Simulation summary

C2HgN2 (space group I-42d), at 2 GPa
functional: PET-OMat-S+D3(BJ) (machine-learned potential)
V/N: 18.0 Å^3/atom
expt.: C2HgN2 (I-42d) at ambient pressure: volume 20.90 Å³/atom (diffraction)

TiCuB (space group R-3m)
functional: PBEsol
electronic DOS in a window of about ±0.2 eV centered on the Fermi energy: 0.530 states/eV per atom
energy relative to the P-3m1 phase: 14.59 meV atom⁻¹

CsH3Cd2S2O10 (space group C2/m), in the CsH3Cu2S2O10 lattice
functional: SevenNet-0 (machine-learned potential)
isotropic shear modulus μ (Hill approximation): 12.98 GPa
aggregate Young's modulus Y (VRH): 33.46 GPa
VRH Poisson's ratio: 0.289
longitudinal wave speed cL in a polycrystal: 3.321 km s⁻¹
isotropic aggregate VS: 1.810 km s⁻¹
Debye temperature derived from elastic moduli: 251.7 K

ZrWCoSi2 (space group I-4m2), biaxially strained by +3% in the (001) plane, cell otherwise fixed
functional: PBEsol
⟨dNN⟩: 2.510 Å
shortest Zr nearest-neighbour distance: 2.962 Å
maximum distance from Zr to its first-shell neighbors: 2.962 Å

NbMoB2 (space group Amm2)
functional: optB88-vdW
electronic DOS in a window of about ±0.2 eV centered on the Fermi energy: 0.398 states/eV per atom
avg. Fermi velocity vF: 5.405 10⁵ m/s

Cd3Be2SSe4 (space group R3m)
functional: PBEsol
V/N: 22.8 Å^3/atom

AsCl5 (space group P63/mmc), in the SbCl5 lattice
functional: LDA
electron effective mass: 0.43 m0

CdAg3 (space group P63/mmc), biaxially strained by +1.5% in the (0001) plane, cell otherwise fixed
functional: r2SCAN
⟨dNN⟩: 2.954 Å
shortest Ag nearest-neighbour distance: 2.947 Å
maximum distance from Ag to its first-shell neighbors: 3.002 Å

layered LiCrO2 (space group R-3m), ferromagnetic (11-20) planes stacked antiferromagnetically
functional: r2SCAN
net spin moment: 0.00 μB/atom

ordered Si0.5Sn0.5 (space group P-3m1)
functional: r2SCAN
remark: without LO-TO splitting
highest phonon wavenumber at q = 0 (without LO–TO splitting): 458 cm-1

AgNi2IO6 (space group R3), biaxial ε∥ = -2%, (0001) plane
functional: HSE06
remark: not the ground state
(0001) out-of-plane strain: 1.769 %

Ru5CuAl6 (space group Cmmm)
functional: PBEsol
V/N: 13.1 Å^3/atom

Cd6TiO8 (space group Fm-3m), P = 6 GPa
functional: HSE06
electron effective mass: 0.25 m0

Ta2Pd4Hg3 (space group C2/m)
functional: PBEsol
mean distance between the mercury site and the 12 closest atoms: 2.892 Å

MgTaCo4Ga2 (space group P4/mmm)
functional: r2SCAN
calculated density: 9.628 g/cm3
⟨dNN⟩: 2.527 Å
unit-cell edge length a: 4.163 Å
c: 5.776 Å
mean distance between the tantalum site and the 8 closest atoms: 2.522 Å

CoNi2Al8 (space group P-1)
functional: HSE06
V/N: 14.8 Å^3/atom